Calculated properties

| Formula | Symmetry | System | Theory | Result | observed |
|---|---|---|---|---|---|
| CoNi2Ge | P4/mmm | - | DFT-r2SCAN | magnetization M 0.31 Bohr magnetons per atom | - |
| UCa2P2O10 | C2/m | - | LDA+U | atomic volume 12.2 Å^3/atom | - |
| Al2PtIrMg4 | P-6m2 | - | DFT-r2SCAN | atomic volume 17.5 Å^3/atom | - |
| Sc2Si4O11 | P-1 | pressure: 1.5 GPa | DFT (LDA) | atomic volume 13.3 Å^3/atom | - |
| SnGeTe3 | P-31m | -1% biaxial strain parallel to (0001) | MGGAC | density of electronic states g(E) within roughly 0.2 eV on either side of the Fermi level 0.321 states/eV per atom | - |
| In3CuMn2 | P4/mmm | - | DFT-PBEsol | density of electronic states g(E) within roughly 0.2 eV on either side of the Fermi level 0.490 states/eV per atom; spin polarization near the Fermi level -17.48 %; largest atomic spin magnetic moment 3.036 μB | - |
| ordered MoS0.5Se1.5 | P3m1 | -3% biaxial strain parallel to (0001) | rev-vdW-DF2 | lowest zone-center optical phonon frequency (negative if imaginary) 27.80 cm^-1 | - |
| Ba3SrMg4 | P4/mmm | -1.5% uniaxial strain along [001] | HSE12s | density of electronic states g(E) within roughly 0.2 eV on either side of the Fermi level 0.720 states/eV per atom | - |
| SnZnSCl2 | Cmcm | - | r²SCAN+rVV10 | atomic volume 22.3 Å^3/atom | - |
| MoVNb2 | P4/mmm | - | HSE12s | density of electronic states g(E) within roughly 0.2 eV on either side of the Fermi level 0.992 states/eV per atom; Fermi velocity averaged over the Fermi surface 5.238 10⁵ m/s; elastic modulus C11 324.9 GPa; elastic modulus C12 179.8 GPa; elastic modulus C13 156.6 GPa; elastic modulus C33 298.1 GPa | - |
| CdCePO | R-3m | - | DFT-PBEsol | formation energy per atom -1.71 eV atom⁻¹ | - |
| Rh2CoCuAl4 | R-3m | - | DFT-PBEsol | lowest zone-center optical phonon frequency (negative if imaginary) 105.1 cm^-1 | - |
| C10H6Te2 | P-1 | - | HSE06+D3 | atomic volume 13.2 Å^3/atom | volume = 13.11 Å³/atom (298 K, diffraction) |
| Ba5SrTi4O14 | Amm2 | at 1.5 GPa | LAK | calculated minimum direct energy gap 2.478 eV | - |
| Mg4Mo3WN8 | Imm2 | - | DFT-r2SCAN | unit cell dimension a 2.912 Å; length of lattice vector b 21.06 Å; c lattice constant 5.044 Å; density 7.312 g/cc; mean nearest-neighbor separation 2.125 Å; shortest N–neighbor distance in the first coordination shell 2.109 Å | - |
| Hf2Co6B | Fm-3m | - | MACE-MPA-0 (machine-learned potential) | incompressibility 183 GPa | - |